When Bi2SiO5 [Cmc21] is calculated with r2SCAN+rVV10, averaged at 300 K, the direction-averaged hole mass is 1.51 m₀. When GaSiO$_3$ [P2$_1$, monoclinic] is calculated with r2SCAN+rVV10, the mass density is 3.38 g cm⁻³, the energy relative to the most stable decomposition products is 122 meV per atom and the atomization energy per atom is 5.68 eV atom⁻¹. We ran HSE06 (on a learned potential's structures, which DFT didn't relax again where its forces were small, with any size correction from that potential's own relaxations, and in HSE06's lattice) on Ti$_8$O$_{13}$ [R-3, rhombohedral] and found that its HSE06 diffusion barrier for interstitial copper along the most favourable path is 0.576 eV. We ran r2SCAN+rVV10 on Ag32Sn7ReSe32 [Cm] (remark: the magnetic order is undecided) and found that its maximum on-site magnetic moment is 0.66 Bohr magnetons, its volume magnetization μ$_{0M}$ is 0.01 T, its unsigned degree of spin polarisation at E$_F$ is 56 % and its min(E$_{non}$-FM) − E$_{FM}$ is -1 meV per magnetic atom. When LiAgSiF6 [P-31c] is calculated with r2SCAN+rVV10, the electron effective mass for density of states calculations is 0.64 m₀, the valence-band DOS effective mass is 25.51 m₀, the minimum interband spacing to the next-higher band over near-edge electron states is 1.13 eV, the electron effective mass in the lightest direction is 0.59 m₀, the electron effective mass in the heaviest direction is 0.68 m₀ and the abs(E$_c$↑ − E$_c$↓) is 0.00 eV. We ran HSE06 with spin-orbit coupling on In8SbAs7 [F-43m] and found that its bandgap calculated using HSE06 with SOC is 0.07 eV, its valence-band-edge spin splitting calculated with HSE06 is 0.000 meV, its CBM spin splitting (HSE06) is 0.000 meV, its HSE06 linear spin-splitting constant α$_{CBM}$ is 0.00 eV Å, its proportion of Rashba-type spin texture at the CB edge calculated with HSE06 is 0.00 % and its valley splitting at the valence band maximum (HSE06) is 0.000 meV. When a (100)-oriented surface of Y$_2$O$_2$(CO$_3$) [Cmcm, orthorhombic] is calculated with r2SCAN meta-GGA, the specific surface energy is 0.77 J/m2. When Sb2Te2S [Pnma] is calculated with r2SCAN+rVV10, the formation enthalpy is -0.15 eV atom⁻¹. We ran r2SCAN+D4 on Ce$_2$PI$_2$ [P-3m1, trigonal] and found that its mass density is 5.41 g cm⁻³, its energy relative to the most stable decomposition products is -61 meV per atom and its D(E$_F$) is 0.46 per eV per atom. We ran G0W0 with spin-orbit coupling on TaSbO$_4$ [Pbcn, orthorhombic] and found that its calculated band gap is 3.60 eV. As measured, TaSbO4 (Pna21) has a band gap of 3.7 eV (powder, diffuse reflectance). We ran r2SCAN meta-GGA on ScIrSi$_2$ [Pnma, orthorhombic] and found that its mass density is 8.00 g cm⁻³, its energy relative to the most stable decomposition products is 6 meV per atom, its atomization energy per atom is 6.06 eV atom⁻¹ and its D(E$_F$) is 0.15 per eV per atom. When LuAl$_3$C$_3$ [P6$_3$/mmc, hexagonal] is calculated with r2SCAN meta-GGA, the formation enthalpy is -0.47 eV atom⁻¹.